Calculated properties

Crystal & Space group & Case & Theory & Remark & Bulk modulus B [GPa] & lab value \\
\hline
Ba2FeNbO6 & P4/mmm & - & CHGNet 0.3.0 (machine-learned potential) & not the ground state & 130 & - \\
HfNbC2 & P4/mmm & - & r2SCAN & - & 278 & - \\
TaInS$_2$ (tantalum indium sulfide) & P$\bar{6}$m2, #187 & - & PBE & - & 54 & - \\
TaC (tantalum carbide) & P6$_3$/mmc, #194 & - & PBEsol & - & 268 & TaC (Fm-3m): bulk modulus = 344 GPa (room-temperature experiment of Brown et al. 1966) \\
2H-WTe2 & P63/mmc & - & optB86b-vdW & - & 41 & - \\
Ca$_2$GeO$_4$ & P2$_1$/c, #14 & keeping the Ca$_2$SiO$_4$ lattice & PBEsol & - & 104 & - \\
La$_2$FeAlO$_6$ (lanthanum iron aluminum oxide) & P4/mmm, #123 & - & MACE-MPA-0 (machine-learned potential) & - & 178 & - \\
hexagonal VB$_2$ & - & - & r2SCAN & - & 295 & bulk modulus = 286 GPa \\
SnSiC2 & P3m1 & - & MACE-MPA-0 (machine-learned potential) & - & 116 & - \\
In5ScN6 & Cm & - & GFN1-xTB (tight binding) & - & 75 & - \\
ScSb3SeTe5 & Cm & - & MACE-MPA-0+D3(BJ) (machine-learned potential) & doubtful: it relaxed to a cell whose proportions differ from the given one's by over 8% & 34 & - \\
MgHg$_3$ZnTe$_5$ (magnesium mercury zinc telluride) & Cm, #8 & - & SevenNet-l3i5 (machine-learned potential) & - & 36 & - \\
anatase HfO$_2$ & - & - & PBE & - & 185 & HfO2 (PbCl2 type, Pnma): bulk modulus = 340 GPa \\
InTiO$_3$ (indium titanium oxide) & Pm$\bar{3}$m, #221 & - & PBE & - & 173 & - \\
wurtzite CdTe & - & - & PBE & - & 35 & CdTe (zincblende, F-43m): bulk modulus = 42 GPa (powder, high-pressure XRD) \\
ZrSSe & P3m1 & - & MACE-MPA-0+D3(BJ) (machine-learned potential) & - & 35 & - \\
SnSiGe$_2$ & P$\bar{4}$m2, #115 & - & PBE & - & 56 & - \\
ScGaO$_3$ (scandium gallium oxide) & R32, #155 & - & r2SCAN & - & 209 & - \\
HfSiC$_2$ & P6$_3$mc, #186 & - & PET-OMat-S+D3(BJ) (machine-learned potential) & - & 163 & - \\
Ti-Ta-Al compound Ti$_3$TaAl$_8$ & Imm2, #44 & - & PET-OMat-S (machine-learned potential) & - & 111 & - \\
AlBa$_2$SbO$_6$ & P4/mmm, #123 & - & r2SCAN+D3(BJ)-ATM & - & 160 & - \\
simple cubic As & - & - & PET-OMAD-S (machine-learned potential) & - & 82 & As (R-3m): bulk modulus = 63.1 GPa (298 K) \\
GaTaC$_2$ (gallium tantalum carbide) & P6$_3$mc, #186 & - & PBE & - & 156 & - \\
MoWS$_2$Se$_2$ & P$\bar{6}$m2, #187 & - & GFN1-xTB (tight binding) & - & 54 & - \\